DFT results

When C6Cl2N2S4 (P21/c) is calculated with r2SCAN+D3(BJ), the mean atomic volume is 16.6 Å³/atom. Measurements on it find a volume of 16.90 Å³/atom (293 K, diffraction).
When CuGeNS (R3m) is calculated with PBEsol, the mean atomic volume is 19.6 Å³/atom.
We ran revTPSS on Li4OBr2 (I4/mmm) (+1% biaxial strain in the (110) plane) and found that its mean atomic volume is 14.7 Å³/atom.
We ran r2SCAN on IrUSb (F-43m) and found that its mean atomic volume is 23.8 Å³/atom.
We ran r2SCAN on Ti6ZrC2N5 (Cm) (-3% uniaxial strain along [010]) and found that its mean atomic volume is 10.0 Å³/atom.
When CoNi (Pm-3m) is calculated with r2SCAN, the mean atomic volume is 11.0 Å³/atom.
We ran HSE06 on Cr3Si-type triniobium aluminide and found that its mean atomic volume is 17.2 Å³/atom.
We ran r2SCAN on CdZnSbN3 (Cm) and found that its mean atomic volume is 14.5 Å³/atom.
When Sn2C3 (Imma) is calculated with r2SCAN+D3(BJ)-ATM, the mean atomic volume is 19.5 Å³/atom.
When C16H6S6 (C2/c) (at 6 GPa) is calculated with r2SCAN+D3(BJ), the mean atomic volume is 10.3 Å³/atom. Experiment gives C16H6S6 (C2/c) at ambient pressure a volume of 12.73 Å³/atom (160 K, diffraction).
When Ti2NbO6 (P-31m) is calculated with r2SCAN, the mean atomic volume is 10.7 Å³/atom.
When Ru3Ni (Pmm2) (-1.5% biaxial strain in the (001) plane) is calculated with LAK, the mean atomic volume is 13.2 Å³/atom.
We ran AM05 on AlCu2Ti (Fm-3m) and found that its mean atomic volume is 13.2 Å³/atom. Experimentally, it has a volume of 13.66 Å³/atom (diffraction).
We ran PET-MAD-S 1.6 (machine-learned potential) on LiBi2NbO6 (R3) (R3 order with 50% unlike pairs) and found that its mean atomic volume is 13.0 Å³/atom.
We ran r2SCAN on LiRbCsSb (P21/m) and found that its mean atomic volume is 41.4 Å³/atom.
When In5GaSb5As (P3m1) (-0.75% biaxial strain in the (0001) plane) is calculated with PBEsol, the mean atomic volume is 32.2 Å³/atom.
When ScNaAs2O7 (C2) (+2% biaxial strain in the (001) plane) is calculated with PET-OMAD-S (machine-learned potential), the mean atomic volume is 13.6 Å³/atom.
We ran rVV10 on ordered SiS0.5Se1.5 (C2/m) (C2/m order with 0% unlike pairs) and found that its mean atomic volume is 27.2 Å³/atom.
We ran PBEsol on TlMgO6Br (P312) and found that its mean atomic volume is 11.6 Å³/atom.
When Cd4ZnSe5 (R-3m) is calculated with r2SCAN, the mean atomic volume is 22.2 Å³/atom.
We ran SevenNet-l3i5 (machine-learned potential) on BiSr2AsO2Te3 (Cm) and found that its mean atomic volume is 27.7 Å³/atom.
We ran HSE06 on Mg6RuS6O2 (I4/mmm) and found that its mean atomic volume is 16.7 Å³/atom.
When Ni4Ir3RuGe4 (P3m1) is calculated with PET-OMat-S (machine-learned potential), the mean atomic volume is 13.6 Å³/atom.
We ran r2SCAN+rVV10 on CSe2 (Pnma) and found that its mean atomic volume is 28.6 Å³/atom.
When tantalum disulfide (Pa-3) is calculated with rev-vdW-DF2, the mean atomic volume is 18.5 Å³/atom. Experiment gives TaS2 (Fmm2) a volume of 35.06 Å³/atom (diffraction).
We ran HSE06 on AlB4N5 (I-4) (-1.5% uniaxial strain along [001]) and found that its mean atomic volume is 6.6 Å³/atom.
We ran PET-OMat-S (machine-learned potential) on palladium ditelluride (P-3m1) (+1.5% biaxial strain in the (10-10) plane) and found that its mean atomic volume is 25.8 Å³/atom. When unstrained PdTe2 (P-3m1) is measured, the volume is 23.90 Å³/atom (113 K, diffraction).
We ran PBEsol on lithium hexafluorotitanate (P42/mnm) and found that its mean atomic volume is 10.6 Å³/atom. Experimentally, Li2TiF6 (P42/mnm) has a volume of 10.64 Å³/atom (diffraction).
When In2Cu2Hf2Se5S (Pm) (+1.5% uniaxial strain along [100]) is calculated with r2SCAN, the mean atomic volume is 24.2 Å³/atom.
We ran PBEsol on CoTi4Zr (P4/mmm) and found that its mean atomic volume is 16.1 Å³/atom.
When PuCd3 (Pm-3m) is calculated with r2SCAN (remark: not the ground state), the mean atomic volume is 25.1 Å³/atom.
We ran PET-OMat-S (machine-learned potential) on Sr4Li4As3P (Pm) (at 3 GPa) and found that its mean atomic volume is 21.6 Å³/atom.